TiAgGa2 (space group #123), on the lattice of ZrAgGa2
functional: OFR2
DOS near E_F (about ±0.2 eV): 0.481 states/eV per atom
avg. Fermi velocity v_F: 4.658 10⁵ m/s

cubic ZrO2 (space group Fm-3m)
functional: r2SCAN
ρ: 6.209 g/cm^3
mean NN distance: 2.204 angstrom
cell parameter a: 5.089 angstrom
average of the 6 shortest interatomic distances from the Zr site: 2.204 angstrom
observed: density 5.9 g/cm³ (cubic, stabilised with CaO), a = 5.124 Å (cubic)

Pb4MgS5 (space group #166)
functional: PBEsol
remark: without LO-TO splitting
highest-frequency Γ mode without LO–TO splitting: 276 cm⁻¹

Ag2TlBSe4 (space group #82)
functional: PET-OMAD-S (machine-learned potential)
G_Hill: 17.54 GPa
Hill-averaged Young's modulus: 47.97 GPa
C11: 78.36 GPa
C12: 52.63 GPa
C13: 52.21 GPa
C33: 73.34 GPa

ordered Cu2Al0.5Ga0.5S3 (space group #8), +1.2% biaxial strain in the (001) plane
functional: HSE06
volume: 18.7 Å^3/atom

ordered GeS0.5Se1.5 (space group #8), -3.6% biaxial strain in the (001) plane
functional: GW (G₀W₀@r2SCAN)
theoretical minimum direct energy gap: 2.588 eV

PdSeO3 (space group #11)
functional: r2SCAN0
theoretical band-gap energy: 3.88 eV
observed: PdSeO3 (P21/m): optical gap 2.71 eV (nanostructure, 2 layers, UV-vis absorption)

V2IrC (space group R-3m)
functional: r2SCAN
theoretical band-gap energy: 0.00 eV

Cs2AuH5 (space group #107)
functional: r2SCAN
remark: without LO-TO splitting
highest-frequency Γ mode without LO–TO splitting: 2076 cm⁻¹

TaW2N3 (space group #186)
functional: MACE-MPA-0 (machine-learned potential)
bulk modulus B: 191 GPa

MgSnN2 (space group I41/amd)
functional: HSE06
CBM effective mass: 0.21 mₑ

ordered Ga0.2Al0.8As (space group #119)
functional: SCAN
remark: doubtful
CBM effective mass: 0.32 mₑ